1. tetragonal Nd2VCrO6 (No. 123), P = 4 GPa: GGA-PBE change in volume -1.549 %
2. hexagonal Si3N4 (No. 176), at 15 GPa, starting from the P63/m structure: GGA-PBEsol theoretical smallest direct gap 4.562 eV; vs observed: Si3N4 (c (cubic), Fd-3m) at ambient pressure: band gap = 4.8 eV
3. In2GaAlO6 (R3): MACE-MPA-0 (machine-learned potential) volume 11 Å³ per atom
4. trigonal MgZn3S2Se2 (No. 156), P = 8 GPa: GLLB-SC hole mass (harmonic mean over directions) 0.409 m_e
5. LaTiAl2O6 (R32): r²SCAN magnetic moment 0.1 μB per atom
6. tetragonal Cu2NI (No. 119): LDA density of states within about 0.2 eV of the Fermi level 0.658 states/eV per atom, mean Fermi velocity 3.542 10⁵ m/s
7. L12 ScPt3 (Pm-3m): r²SCAN volume 16 Å³ per atom; vs observed: volume = 15.45 Å³/atom (diffraction)
8. rhombohedral SnSi6Ge7 (No. 160): PET-MAD-S 1.6 (machine-learned potential) lowest optical phonon at the zone centre (negative if imaginary) 35.57 cm⁻¹
9. orthorhombic PtRu5 (No. 47), constrained to the PtNi5 lattice: GGA-PBE mean distance to the nearest neighbour 2.529 Å, mean distance from the Ru site to its 12 nearest neighbours 2.553 Å
10. hexagonal SnP (No. 187): PBE+D3(BJ) formation energy 0.1 eV per atom
11. orthorhombic NaCuHfSe3 (No. 62), +2.4% axial strain in the [001] direction: PET-OMat-S (machine-learned potential) volume 23 Å³ per atom; vs observed: unstrained NaCuHfSe3 (Pnma): volume = 22.00 Å³/atom (diffraction)
12. GaN, biaxially strained by -1% in the (0001) plane: GW (G0W0@PBE) theoretical smallest direct gap 3.202 eV; vs observed: unstrained GaN (wurtzite, P63mc): band gap = 3.4 eV (optical)
13. trigonal PtMo2ReS8 (No. 156): r²SCAN density of states within about 0.4 eV of the Fermi level 0.374 states/eV per atom, spin polarisation near the Fermi level 15.92 %, largest spin moment on one atom 0.561 μB
14. rhombohedral CuZnPb2O6 (No. 146): PBE+U (remark: doubtful) density of states within about 0.2 eV of the Fermi level 0.301 states/eV per atom, largest spin moment on one atom 0.641 μB
15. trigonal WTaS3Se (No. 156): r2SCAN+rVV10 density of states within about 0.2 eV of the Fermi level 0.404 states/eV per atom
16. monoclinic CdCuW2O8 (No. 3): r²SCAN (remark: doubtful: it includes the strain energy of another functional's geometry) formation energy -1.9 eV per atom